DFT results

compound & symmetry & case & method & remark & result & experimental value \\
\hline
delta-Al3Pd2 & P-3m1 & point defect Pt_Pd, 1 in 12 & SevenNet-l3i5 (machine-learned potential) & - & substitution energy -0.64 eV & - \\
AlMn2Zn(110) surface & P4/mmm & 3.9 Å film & GGA-PBEsol & doubtful: it includes the strain energy of another functional's geometry & surface energy 2.22 J/m2 & - \\
B2 RuSc(110) surface & - & 4.5 Å film & DFT-LDA & - & density of states within about 0.2 eV of the Fermi level 1.647 states/eV per atom & - \\
C3Nb2Ta(010) surface & Immm & 6.7 Å film & r2SCAN meta-GGA & - & work function 3.49 eV & - \\
GeP & C2/m & - & DFT-LDA & - & theoretical widest gap near the Fermi level 0.248 eV; theoretical gap between filled and empty levels 0.248 eV & band gap = 0.9 eV \\
AgAlSeTe & C2 & - & GGA-PBEsol & - & volume 26.9 Å³/atom & - \\
B2 CuSc & - & - & PET-MAD-S 1.6 (machine-learned potential) & - & bulk modulus 83 GPa & - \\
monoclinic yttrium oxide(100) surface & - & 18.2 Å film & GGA-PBE & doubtful: it includes the strain energy of another functional's geometry & surface energy 1.17 J/m2 & Y2O3 (monoclinic, C2/m): mean surface energy = 2.78 J/m² (surface enthalpy) \\
MgO4Zn3(010) surface & Cm & 4.9 Å film & PET-OMAD-S+D3(BJ) (machine-learned potential) & - & surface energy 1.50 J/m2 & - \\
Cu6Zn & R-3m & (11-20) surface, 6.4 Å film & WC & - & work function 4.31 eV & - \\
C3Hf2N3Zr4(100) surface & C2/m & 14.7 Å film & SevenNet-0 (machine-learned potential) & - & surface energy 2.63 J/m2 & - \\
CsI & - & (110) film, about 11 Å thick & r²SCAN+D4 & - & ionization energy 5.40 eV & - \\
O14P4TiV & P1 & - & MACE-MPA-0+D3(BJ) (machine-learned potential) & - & bulk modulus 55 GPa & - \\
CoLiNaO4Ti & Cm & - & GGA-PBE & - & density 4.101 g/cm³; mean distance to the nearest neighbour 2.044 Å; lattice constant a 10.39 Å; lattice constant b 2.969 Å; lattice constant c 5.306 Å; β of the conventional cell 96.98 ° & - \\
zinc-blende aluminum nitride & - & neutral point defect V_N, 32-atom cell & HSE06 hybrid DFT & doubtful & net spin moment of the cell 0.250 μB; largest spin moment on one atom 0.009 μB & - \\
Al4AsP3O16 & I-4 & - & HSE06@PBE & - & theoretical band gap 6.76 eV & - \\
GeSe8Sn3 & P-3m1 & point defect Ga_Sn (site 1 of 2), 1 in 9 & PBE+D3(BJ) & - & theoretical gap between filled and empty levels 0.000 eV & - \\
Ga6NP5 & P31m & - & PET-OMat-S (machine-learned potential) & - & bulk modulus 84 GPa & - \\
N2SiTi(11-20) surface & R-3m & 8.3 Å film & DFT-LDA & - & theoretical band gap 0.00 eV & - \\
nickel cobalt sulfide & I41/amd & - & r2SCAN meta-GGA & - & density of states within about 0.4 eV of the Fermi level 0.517 states/eV per atom & - \\
Pd & Fm-3m & (111) surface, 11.2 Å film & RPBE & doubtful: it includes the strain energy of another functional's geometry & surface energy 1.08 J/m2 & Pd (fcc, Fm-3m): mean surface energy = 2.1 J/m² \\
Sn2Pb3Si3 & P3m1 & P substituting for Si (site 1 of 3), 8.33% P & DFT-LDA & - & lattice constant a 4.375 Å; lattice constant c 14.41 Å; mean distance from the doped site to its 4 nearest neighbours 2.638 Å; change in volume per atom 0.371 % & - \\
cesium strontium chloride & Cmcm & - & mBJ & doubtful & hole mass (harmonic mean over directions) 3.443 m_e & - \\
Ag2Pt3 & C2/m & - & r2SCAN meta-GGA & - & lattice constant a 8.747 Å; lattice constant b 4.001 Å; lattice constant c 6.227 Å; β of the conventional cell 132.7 ° & - \\
tetragonal lanthanum dicarbide(001) surface & - & 16.3 Å film & DFT-LDA & - & density of states within about 0.2 eV of the Fermi level 0.349 states/eV per atom & - \\
1T-hafnium disulfide & - & freestanding sheet, 2 layers & HSE06@PBE & - & electron affinity 4.82 eV & - \\
Hf3N6O2SZr3 & Cm & - & r2SCAN meta-GGA & - & hole mass (harmonic mean over directions) 0.690 m_e; energy of mixing from HfZrN2O and HfZrN2S in the Cm structure 65.53 meV/atom & - \\
Hg2SeTe2Zn(100) surface & I-4m2 & 6.7 Å film & GGA-PBE & - & theoretical band gap 0.80 eV & - \\
OsSe2 & Pnnm & (010) surface, 14.9 Å film & GGA-PBEsol & - & surface energy 1.40 J/m2 & - \\
Ru2TiW(110) surface & P4/mmm & 12.5 Å film & r2SCAN meta-GGA & doubtful: it includes the strain energy of another functional's geometry & surface energy 2.58 J/m2 & - \\
Ge2PdPt(100) surface & Pmn21 & 5.5 Å film & r2SCAN meta-GGA & - & density of states within about 0.4 eV of the Fermi level 0.459 states/eV per atom & - \\
AsIn2P & Pmn21 & - & r2SCAN meta-GGA & - & shear modulus (Hill average) 31.06 GPa; Young's modulus (Hill average) 79.98 GPa; Poisson's ratio (Hill average) 0.287; Vickers hardness (empirical estimate) 4.691 GPa; longitudinal speed of sound in a polycrystal 4.498 km/s; transverse speed of sound in a polycrystal 2.457 km/s & - \\